First-principles data

According to DFT (r2SCAN), YCuMn₃O₈ (space group P3m1, trigonal) has a maximum local spin moment of 2.970 Bohr magnetons.
At the DFT (PBEsol) level, GePbCSn (space group P3m1, trigonal) ((0001) plane strained biaxially by +3%) shows a unit-cell parameter a of 4.106 Å, a c-axis lattice parameter of 6.641 Å, a calculated density of 7.030 g/cm³, a mean nearest-neighbour distance of 2.362 Å, a distance from germanium to the closest atom in its first coordination shell of 2.596 Å and a distance from germanium to the furthest atom in its first coordination sphere of 2.736 Å.
At the rev-vdW-DF2 level, WS₂ (space group P6₃/mmc, hexagonal) (lattice parameters set to WSe₂ values) shows a calculated band gap of 0.6 eV. Measurements on unstrained WS2 (P63/mmc) find a band gap of 1.4 eV (bulk, indirect).
According to DFT (r2SCAN), layered hexagonal AlN (remark: without LO-TO splitting) has a highest-frequency Γ mode without LO–TO splitting of 704 cm⁻¹. Experiment gives AlN (F-43m) a highest zone-centre phonon of 646 cm⁻¹ (film, infrared spectroscopic ellipsometry).
At the DFT (PBE) level, LaTiAl₂O₆ (space group R32, rhombohedral) shows a ΔE_f of -2.9 eV atom⁻¹.
According to PBE+D3(BJ), CuInO₂ (space group P4mm, tetragonal) has a ΔE_f of -0.7 eV atom⁻¹.
According to LAK, Sn2GeP4 (space group P21/m) has a ΔE_f of 0.3 eV atom⁻¹.
According to HSE06@PBE, wurtzite ZnTe (space group P63mc) has a calculated lowest direct band-gap energy E_dir of 2.243 eV. Experimentally, ZnTe (P63mc) has a band gap of 2.3 eV (nanostructure, micro-photoluminescence of single nanowires at room temperature).
According to DFT-LDA, TiAgAl2 (space group P4/mmm) has a ΔE_f of -0.4 eV atom⁻¹.
According to GLLB-SC, Ga₂BP₃ (space group Imm2, orthorhombic) (at 20 GPa) (remark: doubtful) has an effective mass of electrons of 0.31 m_e.
According to MACE-MPA-0 (machine-learned potential), CdZn3S4 (space group P3m1) (+2.4% uniaxial strain along [0001]) has an elastic strain energy of 4.007 meV atom⁻¹ and a longitudinal stress in uniaxial tension (+) or compression (−) of 2.492 GPa.
According to DFT (PBEsol), PbRuO₃ (space group Pm3̄m, cubic) has a unit-cell parameter a of 3.929 Å, a calculated density of 9.753 g/cm³ and a mean nearest-neighbour distance of 2.127 Å.